{"compound": "TlZnGaS4", "space_group": "I-4", "method": "r2SCAN+rVV10", "heat of formation [eV atom⁻¹]": -0.65}
{"compound": "Ca5Si3", "space_group": "I4/mcm", "method": "r²SCAN", "heat of formation [eV atom⁻¹]": -0.56, "experiment": "formation enthalpy -442 kJ/mol, or -0.573 eV per atom (give or take 0.036, at 298 K, from vapour pressures by Knudsen effusion)"}
{"compound": "triclinic ZnCaSi3O8", "space_group": "P-1", "method": "r²SCAN", "heat of formation [eV atom⁻¹]": -2.91}
{"compound": "tetragonal Al3Be2As3I4", "space_group": "P-421m", "method": "r2SCAN+rVV10", "heat of formation [eV atom⁻¹]": -0.60}
{"compound": "Li4BrCl3", "space_group": "Pm-3m", "method": "r²SCAN", "heat of formation [eV atom⁻¹]": -1.98}
{"compound": "tetragonal TiP2", "space_group": "I4/mcm", "method": "PBEsol", "heat of formation [eV atom⁻¹]": -0.88}
{"compound": "tetragonal ThAsS", "space_group": "P4/nmm", "method": "r2SCAN+rVV10", "heat of formation [eV atom⁻¹]": -1.79}
{"compound": "LaRhSi", "space_group": "I41md", "method": "r²SCAN", "heat of formation [eV atom⁻¹]": -0.99}
{"compound": "orthorhombic PtIrSi", "space_group": "Pnma", "method": "r²SCAN", "heat of formation [eV atom⁻¹]": -0.56}
{"compound": "cubic Al2Tb", "space_group": "Fd-3m", "method": "r²SCAN", "heat of formation [eV atom⁻¹]": -0.59}
{"compound": "tetragonal Co4PrB4", "space_group": "P42/n", "method": "r²SCAN", "heat of formation [eV atom⁻¹]": -0.36}
{"compound": "trigonal ZrTlTe2", "space_group": "P3m1", "method": "r²SCAN", "heat of formation [eV atom⁻¹]": -0.75}
{"compound": "Mo3O2S6", "space_group": "P321", "method": "r2SCAN+D4", "heat of formation [eV atom⁻¹]": -0.89}
{"compound": "CsYNi4As4", "space_group": "P4/mmm", "method": "r²SCAN", "heat of formation [eV atom⁻¹]": -0.63}
{"compound": "CaAc3H11", "space_group": "R3m", "method": "r²SCAN", "heat of formation [eV atom⁻¹]": -0.66}
{"compound": "hexagonal AuYS2", "space_group": "P63/mmc", "method": "r2SCAN+rVV10", "heat of formation [eV atom⁻¹]": -1.46}
{"compound": "cubic InMnNi2", "space_group": "Fm-3m", "method": "r²SCAN", "heat of formation [eV atom⁻¹]": -0.21, "experiment": "formation enthalpy -98 kJ/mol (give or take 0.021, by direct reaction calorimetry)"}
{"compound": "Rh3PbGe2", "space_group": "P21/c", "method": "r²SCAN", "heat of formation [eV atom⁻¹]": -0.45}
{"compound": "Hf3Mn3BAs2", "space_group": "P-62m", "method": "r²SCAN", "heat of formation [eV atom⁻¹]": -0.69}
{"compound": "tetragonal BeCd3Te4", "space_group": "P-4m2", "method": "r²SCAN", "heat of formation [eV atom⁻¹]": -0.49}
{"compound": "tetragonal LaCa", "space_group": "P4/mmm", "method": "r²SCAN", "heat of formation [eV atom⁻¹]": 0.12}
{"compound": "tetragonal NbYO4", "space_group": "I41/a", "method": "BEEF-vdW", "heat of formation [eV atom⁻¹]": -3.21}
{"compound": "orthorhombic GaPt2B", "space_group": "Amm2", "method": "PBE", "heat of formation [eV atom⁻¹]": -0.20}
{"compound": "Rh5Ir3AuBe", "space_group": "P4mm", "method": "r²SCAN", "heat of formation [eV atom⁻¹]": -0.09}